Simulation summary

## MgHg4S5 (space group I-4m2)
r2SCAN+rVV10 results
bulk modulus B0: 62 GPa

## Y2Ti2O7 (yttrium dititanate) (space group P21/c)
DFT (r2SCAN) results
bulk modulus B0: 110 GPa
expt.: Y2Ti2O7 (Fd-3m): bulk modulus = 204 GPa (high-pressure X-ray diffraction)

## Ni2Ge (dinickel germanide) (space group P63/mmc)
DFT (r2SCAN) results
bulk modulus B0: 198 GPa

## In2AlP3 (space group Cc)
DFT (r2SCAN) results
bulk modulus B0: 75 GPa

## InGeO3 (space group P-31m)
DFT (r2SCAN) results
bulk modulus B0: 117 GPa

## Ag5Al6 (space group C2/m)
DFT (r2SCAN) results
bulk modulus B0: 99 GPa

## TcIn (space group I4/mmm)
r2SCAN+rVV10 results
bulk modulus B0: 138 GPa

## Bi6IrO12 (space group R-3)
DFT (r2SCAN) results
bulk modulus B0: 76 GPa

## Sr3Ge2O7 (space group P21/c)
r2SCAN+rVV10 results
bulk modulus B0: 77 GPa

## Ta2Se3 (space group P21/m)
r2SCAN+rVV10 results
bulk modulus B0: 86 GPa

## ZnCrP2O7 (space group P21/c)
r2SCAN+U results
bulk modulus B0: 95 GPa

## α-PdSn2
r2SCAN+rVV10 results
bulk modulus B0: 98 GPa